Within HSE06 hybrid DFT, alpha-MoTe2 is found to have a calculated band gap E_g of 1.2 eV. Measurements on MoTe2 (P63/mmc) find a band gap of 0.88 eV (2H, 300 K, infrared measurement at ambient conditions).